DFT results

Al1 As1 In3 P3 (No. 156), -1.5% biaxial strain parallel to (0001) by r²SCAN -> mean atomic volume 24 Å³/atom
MnAlB (C2/m), +3.6% biaxial strain in the (001) plane by GGA-PBEsol -> mean atomic volume 11 Å³/atom
C4H4FN3O (No. 14), under an applied pressure of 6 GPa by rVV10 (remark: doubtful: the cell isn't fully relaxed) -> mean atomic volume 8 Å³/atom; vs observed: C4H4FN3O (P21/c) at ambient pressure: volume = 9.46 Å³/atom (150 K, diffraction)
B2 O4 Zn1 (No. 87) by MACE-MPA-0 (machine-learned potential) -> mean atomic volume 10 Å³/atom
Au2 Ga1 Sn2 (No. 36) by HSE -> mean atomic volume 24 Å³/atom
Al3 Ni1 Ru1 (No. 156) by PET-OMat-S (machine-learned potential) -> mean atomic volume 15 Å³/atom
Hf4 Mo1 Nb4 (No. 139), ε_[100] = -2.4%, uniaxial by GGA-PBEsol -> mean atomic volume 19 Å³/atom
Sr3SiO (Pnma) by r²SCAN -> mean atomic volume 26 Å³/atom; vs observed: volume = 25.54 Å³/atom (diffraction)
Al8 As5 P1 Sb2 (No. 160), -1% biaxial strain parallel to (11-20) by PET-OMat-S (machine-learned potential) -> mean atomic volume 24 Å³/atom
Pu2Pt2In (P4/mbm) by HSE (remark: not the ground state) -> mean atomic volume 23 Å³/atom
Hf1 N1 (No. 194), initial symmetry P63/mmc by r²SCAN -> mean atomic volume 12 Å³/atom; vs observed: Hf1 N1 (Fm-3m): volume = 11.53 Å³/atom (diffraction)
Br6 Cs1 Pb2 Rb1 (No. 123) by GGA-PBEsol -> mean atomic volume 40 Å³/atom
C10H8Cl2AgI2N2 (No. 2) by r²SCAN+D3(BJ)-ATM -> mean atomic volume 14 Å³/atom
S1 Se5 Si5 (No. 8) by PET-OMAD-S (machine-learned potential) -> mean atomic volume 20 Å³/atom
Sb2 Si1 Zr6 (No. 189) by GGA-PBEsol -> mean atomic volume 21 Å³/atom
K1 Nb1 O3 (No. 221), ε_[001] = -1%, uniaxial by HSE -> mean atomic volume 13 Å³/atom; vs observed: unstrained K1 Nb1 O3 (P4mm): volume = 12.98 Å³/atom (diffraction)
Pb2Cd2SnSe5 (R3m), R3m order with 12% unlike pairs by GGA-PBEsol -> mean atomic volume 25 Å³/atom
Pb2 S1 Te1 (No. 123) by MACE-MPA-0 (machine-learned potential) -> mean atomic volume 32 Å³/atom
As1 K1 Rb2 (No. 194) by MACE-MPA-0 (machine-learned potential) -> mean atomic volume 41 Å³/atom
Zr3TiS8 (R-3m), at 1 GPa by HSE06+D3 -> mean atomic volume 22 Å³/atom
Al2 Hf2 Ni3 Pd1 (No. 156), ε_[11-20] = -0.5%, uniaxial by MACE-MPA-0 (machine-learned potential) -> mean atomic volume 15 Å³/atom
Mg1 Pb1 Se5 Sn3 (No. 8), ε_[001] = +1%, uniaxial by PET-MAD-S 1.6 (machine-learned potential) -> mean atomic volume 27 Å³/atom
C2 Ga1 Nb4 (No. 166), ε_[11-20] = -1%, uniaxial by PET-MAD-S 1.6 (machine-learned potential) -> mean atomic volume 14 Å³/atom
NiPtBi3 (P21/m), at 4 GPa by PET-OMAD-S (machine-learned potential) -> mean atomic volume 22 Å³/atom
Cu2ZnO4 (I41/a) by r²SCAN -> mean atomic volume 10 Å³/atom
Rh1 S1 Si1 (No. 14) by SCAN -> mean atomic volume 15 Å³/atom
Sc2Cr2CSi2 (C2/m), at 12 GPa by MACE-MPA-0 (machine-learned potential) -> mean atomic volume 13 Å³/atom
C1 Hf1 Mo1 N1 (No. 156) by r²SCAN -> mean atomic volume 11 Å³/atom
C4H9AsO4S (No. 7) by HSE06+D3 -> mean atomic volume 11 Å³/atom
B1 Lu1 Pd3 (No. 221) by LDA+U -> mean atomic volume 15 Å³/atom; vs observed: volume = 13.68 Å³/atom (diffraction)
Ba4 Cl1 F1 N4 (No. 5) by r²SCAN -> mean atomic volume 22 Å³/atom
C8H7SbS2 (No. 4) by HSE06+D3 -> mean atomic volume 14 Å³/atom